First-principles data

## cubic WFeSi (space group #216)
r2SCAN meta-GGA results
volume: 13.9 Å³/atom

## In4AsSe3 (space group I4/mmm)
r2SCAN+rVV10 results
volume: 24.0 Å³/atom

## monoclinic Cd$_{2}$ZnTe$_{3}$ (space group #9)
r2SCAN+rVV10 results
volume: 32.3 Å³/atom

## NaZn(SO4)F (space group C2/c)
r2SCAN+rVV10 results
volume: 11.3 Å³/atom

## monoclinic Ag$_{2}$CdSiSe$_{2}$S$_{2}$ (space group #5)
vdW-DF-cx results
volume: 23.3 Å³/atom

## tetragonal Ca$_{2}$LaN (space group #129)
r2SCAN meta-GGA results
volume: 29.2 Å³/atom

## La2CdGe3 (space group Pnma)
r2SCAN meta-GGA results
volume: 25.2 Å³/atom

## orthorhombic Ag$_{2}$CdSiSe$_{4}$ (space group #31)
HSE06+D3 results
volume: 24.6 Å³/atom

## moganite (silicon(IV) oxide)
r2SCAN+rVV10 results
volume: 12.1 Å³/atom
measured: volume = 12.67 Å³/atom (298 K, diffraction)

## Zr2AlC MAX phase (space group P63/mmc)
r2SCAN meta-GGA results
volume: 17.4 Å³/atom

## trigonal Sc$_{2}$TeO$_{6}$ (scandium tellurate) (space group #150)
r2SCANh results
volume: 11.8 Å³/atom

## antiperovskite Li3OBr (space group Pm-3m)
r2SCAN meta-GGA results
volume: 12.3 Å³/atom
measured: volume = 13.35 Å³/atom (diffraction)

## tetragonal CuCd$_{4}$Se$_{5}$ (space group #119)
r2SCAN meta-GGA results
volume: 27.0 Å³/atom

## tetragonal SrPdCuAl$_{5}$ (space group #99)
r2SCAN meta-GGA results
volume: 19.1 Å³/atom

## MgZn3Se4 (space group I-42m)
r2SCAN meta-GGA results
volume: 23.6 Å³/atom

## monoclinic Ca$_{3}$CdSn$_{3}$ (space group #12)
r2SCAN meta-GGA results
volume: 28.9 Å³/atom